DFT results

r2SCAN+rVV10 run on wurtzite mercuric telluride [P63mc, hexagonal] finished: elastic shear modulus = 13 GPa, Young's modulus = 35 GPa [experimental value: HgTe (F-43m): shear modulus 14.7 GPa, Young's modulus 39.4 GPa (290 K, Hill average from single-crystal stiffnesses)]
r2SCAN run on Mg2Sr2Li5O2F9 [P4mm, tetragonal] finished: elastic shear modulus = 52 GPa, Young's modulus = 129 GPa
r2SCAN run on Cr3SiB4 [Pmmm] finished: elastic shear modulus = 173 GPa, Young's modulus = 429 GPa
r2SCAN run on BeTi3B5 [Amm2, orthorhombic] finished: elastic shear modulus = 239 GPa, Young's modulus = 534 GPa
r2SCAN run on Sc3Y2O7 [C2/m, monoclinic] finished: elastic shear modulus = 104 GPa, Young's modulus = 263 GPa
r2SCAN run on Sn2Ru4TaY [I41/amd, tetragonal] finished: elastic shear modulus = 108 GPa, Young's modulus = 275 GPa
r2SCAN run on Au2ZnGeS4 [P-4, tetragonal] finished: elastic shear modulus = 6 GPa, Young's modulus = 14 GPa
r2SCAN run on Ga3CdSiP5 [C2221, orthorhombic] finished: elastic shear modulus = 51 GPa, Young's modulus = 128 GPa
PBEsol run on SnLi3Te [P4/nmm, tetragonal] finished: elastic shear modulus = 18 GPa, Young's modulus = 45 GPa
r2SCAN run on BiSnPt2IrHf2ScSb [Imm2, orthorhombic] finished: elastic shear modulus = 64 GPa, Young's modulus = 167 GPa
r2SCAN run on Al2SrGeO6 [R-3, rhombohedral] finished: elastic shear modulus = 69 GPa, Young's modulus = 175 GPa
PBEsol run on In4GaPb5 [P4/mmm] finished: elastic shear modulus = 8 GPa, Young's modulus = 22 GPa